Simulation summary

r2SCAN+rVV10 run on Se₃TeWZr (P3̄m1), point defect In_Zr, 16.7% In-doped finished: a-axis lattice constant = 3.555 Å, cell length c = 26.68 Å, ⟨d_NN⟩ (dopant site, 6-fold coordination) = 2.757 Å, ΔV/V (per-atom volumes) = -0.264 %
PET-MAD-S 1.6 (machine-learned potential) run on BaPRu (P4/nmm) finished: bulk modulus B_0 = 36 GPa
r2SCAN meta-GGA run on Ir₄Pt₅ (I4/mmm) finished: mean density of states in a window of roughly ±0.4 eV centred on E_F = 1.348 states/eV per atom
MACE-MPA-0 (machine-learned potential) run on MgP₂Zn₂ (P3̄m1) finished: ΔE_f = -0.37 eV atom⁻¹
DFT (PBEsol) run on Sc8Si4Te3Se (R-3m) finished: calculated band-gap energy = 0.00 eV
HSE06 hybrid DFT run on 2H delafossite silver aluminate, point defect Se_Al, substitution level 1/8 finished: substitution energy E_sub = 10.34 eV
r2SCAN+D4 run on ordered In₀.₅Ga₀.₅S (P6₃mc) finished: directionally averaged hole effective mass (harmonic mean) = 0.408 m0
BLYP run on In₄Ni₃ (001) (C2/m), 14.7-Å-thick slab finished: E_vac − E_F = 3.59 eV
r2SCAN meta-GGA run on AgCu2SbS4 (I-42m), neutral Ag vacancy, 32-atom cell finished: average displacement of first-nearest-neighbor atoms away from the defect site = -0.141 Å, displacement d_max of the most displaced host atom = 0.147 Å
r2SCAN meta-GGA run on ZnReF6 (R-3) finished: calculated largest gap near E_F = 2.426 eV, calculated energy of the lowest unoccupied state relative to the highest occupied state = 2.426 eV
r2SCAN meta-GGA run on NaCl-type cadmium telluride finished: mean atomic volume = 28.2 Å³/atom; vs observed: CdTe (F-43m): volume = 34.01 Å³/atom (diffraction)
r2SCAN meta-GGA run on BaYF5 (Immm) finished: mean atomic volume = 21.6 Å³/atom
rev-vdW-DF2 run on ordered W₀.₅Mo₀.₅S₁.₅Te₀.₅ (Cm), ultrathin sheet, 1 ML finished: energy of cleavage = 0.38 J/m^2
r2SCAN meta-GGA run on SrCu7O12 (Im-3), Zn substituting for Cu (4-fold site), 1 in 14 finished: a-axis lattice constant = 7.266 Å, ⟨d_NN⟩ (dopant site, 4-fold coordination) = 1.937 Å, ΔV/V (per-atom volumes) = 0.500 %
HISS run on BiCuO₃ (001) (P2₁/c), 12.6-Å-thick slab finished: VBM depth below vacuum = 6.75 eV
PBEsol+D3(BJ) run on ordered AlP₀.₅As₀.₂₅Sb₀.₂₅ (112̄0) (P3m1), 10.0-Å-thick slab finished: EA = 3.97 eV
MACE-MPA-0 (machine-learned potential) run on BeMg2ZnS4 (C2) finished: mean atomic volume = 19.9 Å³/atom
r2SCAN meta-GGA run on CN₄TiW₄ (Amm2), neutral point defect V_C, supercell size: 50 atoms, reference: pure elements finished: ΔE_f = 2.62 eV
DFT (PBEsol) run on AuGaSr₄ (P4/mmm) finished: elastic stiffness constant C33 = 28.14 GPa, elastic stiffness constant C44 = 11.61 GPa, Poisson's ratio (Voigt–Reuss–Hill average) = 0.256, longitudinal sound speed in the polycrystalline material = 2.874 km/s, transverse sound velocity v_t of the polycrystalline aggregate = 1.645 km/s, Debye temperature derived from elastic moduli = 166.1 K
DFT-LDA run on ordered In₀.₆Ga₀.₄Te (001) (I4/mmm), 15.0-Å-thick slab finished: calculated band-gap energy = 0.00 eV
DFT (PBEsol) run on Hf4PtPd (P4/mmm) finished: bulk modulus B_0 = 156 GPa
r2SCAN meta-GGA run on Sr₄Te₃ (101̄1) (R3̄m), 11.9-Å-thick slab finished: E_vac − E_F = 2.98 eV
r2SCAN+D4 run on Ba₄BiOSb (100) (I4mm), 5.2-Å-thick slab finished: VBM depth below vacuum = 2.25 eV
PBEsol+D3(BJ) run on In₅S₇ (110) (C2/m), 7.2-Å-thick slab finished: VBM depth below vacuum = 5.09 eV
r2SCAN+SOC run on Mo₈Pt₃W (P2/m), neutral point defect V_Pt (next to 12 Mo), supercell size: 24 atoms, reference: pure elements (remark: doubtful: it includes the strain energy of another functional's geometry) finished: ΔE_f = 4.15 eV
HSE06 hybrid DFT run on RuTlF6 (R-3m), (11-20) surface, 3.8 Å film (remark: doubtful: it includes the strain energy of another functional's geometry) finished: surface energy γ = 0.05 J/m^2
HISS run on BiCsGaH (P3m1), neutral point defect Hᵢ, periodic cell with 36 atoms finished: maximum spin magnetic moment on a single atom = 0.138 μ_B
DFT (PBEsol) run on MgTaNi2 (P4/mmm), (110) surface, 8.7 Å film finished: E_vac − E_F = 4.23 eV
r2SCAN meta-GGA run on Y2IrPdC (P4/mmm), neutral Pd vacancy, 40-atom cell finished: mean density of states in a window of roughly ±0.4 eV centred on E_F = 0.396 states/eV per atom
HSE06 hybrid DFT run on Cu₂Ga₂ScY (112̄0) (P3̄m1), 8.5-Å-thick slab finished: calculated band-gap energy = 0.00 eV
DFT-LDA run on LuH2Br, neutral Br vacancy in a sheet, 32-atom cell, from the pure elements (remark: doubtful: it includes the strain energy of another functional's geometry) finished: ΔE_f = 4.12 eV
WC run on B1 indium phosphide finished: mean density of states in a window of roughly ±0.4 eV centred on E_F = 0.482 states/eV per atom